First-principles data

crystal; symmetry; case; method; remark; result; lab value
HfSnO4; Cmmm, #65; (010) surface, 13.6 Å film; DFT (LDA); doubtful: it includes the strain energy of another functional's geometry; surface formation energy 1.45 J/m²; -
CuYOS; R3m, #160; -; HSEsol; -; theoretical lowest direct band-gap energy E_dir 2.156 eV; -
CoCu; P-3m1, #164; (10-10) surface, 4.3 Å film; SevenNet-l3i5 (machine-learned potential); -; surface formation energy 1.83 J/m²; -
CdSnSi2O6; C2/c, #15; -; DFT (r2SCAN); -; E_f -2.33 eV/atom; -
Mg5CdO6; C2/m; (100) surface, 13.9 Å film; HSE06@PBE; -; theoretical band gap E_g 2.55 eV; -
wurtzite BP; -; (10-10) surface, 11.1 Å film; RPBE; doubtful: it includes the strain energy of another functional's geometry; surface formation energy 1.47 J/m²; -
Li4Cd2SiGeO8; C2, #5; -; revTPSS; doubtful; hole effective mass (harmonic mean over directions) 3.175 m0; -
HfZr2Ti3NiAl2; Amm2, #38; -; DFT-PBEsol; -; cell volume per atom 17.7 Å³/atom; -
InS; P6_3/mmc, #194; two-dimensional crystal, 3 layers; PBE+D3(BJ)+SOC; -; ionization potential (IP) 5.99 eV; -
Cr3AlO4Cl4; -; two-dimensional crystal; hybrid DFT (HSE06); doubtful; electron affinity 4.08 eV; -
Lu2Si2O7; C2/m, #12; (110) surface, 10.6 Å film; PET-OMAD-S (machine-learned potential); -; surface formation energy 0.80 J/m²; -
In4Ga2Al2Sb3As5; Pm, #6; -; DFT (LDA); -; cell volume per atom 27.1 Å³/atom; -
WS2; P6_3/mmc, #194; two-dimensional crystal, 2 layers; DFT (LDA); -; electron affinity 4.16 eV; WS2 (R3m): electron affinity = 3.62 eV (film, 1 layer, inverse photoemission with UPS)
rock-salt SrSe; Fm-3m; -; SevenNet-l3i5 (machine-learned potential); -; cell volume per atom 31.3 Å³/atom; volume = 30.23 Å³/atom (diffraction)
Ir5CoAl6; Cmmm; (010) surface, 19.1 Å film; DFT (LDA); -; theoretical band gap E_g 0.00 eV; -
L12 PtCu3; -; -; DFT (r2SCAN); -; theoretical band gap E_g 0.00 eV; band gap = 0 eV (ordered L1_2, metallic, no gap)
InGaSb2; Cm; (010) surface, 8.6 Å film; PBE+D4; doubtful; DOS within ~0.2 eV of E_F 0.339 states/eV per atom; -
Hf2ZrC3; Immm; (010) surface, 4.6 Å film; DFT-PBEsol; doubtful; DOS within ~0.2 eV of E_F 0.119 states/eV per atom; -
RbNaH2O2; Pm; -; DFT-PBEsol; -; "a-axis lattice constant 4.206 Å; b 4.028 Å; c-axis length 5.923 Å"; -
InAl2PAs2; Cm, #8; -; DFT-PBEsol; -; theoretical lowest direct band-gap energy E_dir 1.258 eV; -
WMo2; Fmmm, #69; (010) surface, 8.9 Å film; DFT-PBEsol; -; vacuum work function 4.81 eV; -
TiSnS4; C2/m, #12; -; PBE+D3(BJ); -; "a-axis lattice constant 22.95 Å; b 3.523 Å; c-axis length 6.248 Å; ρ_calc 4.005 g/cm^3; mean nearest-neighbour distance 2.467 Å; lattice angle β of the conventional cell 104.7 degrees"; -
Pb3S2Se; P-3m1, #164; -; SevenNet-0 (machine-learned potential); -; "C44 34.01 GPa; Voigt-Reuss-Hill Poisson ratio ν_VRH 0.300; polycrystalline P-wave velocity 3.168 km s⁻¹; polycrystalline transverse sound velocity 1.694 km s⁻¹; Debye temperature from elastic constants 185.3 K"; -
K4ZnP2; R-3m; (11-20) surface, 11.3 Å film; PBE+D3; -; ionization potential (IP) 2.70 eV; -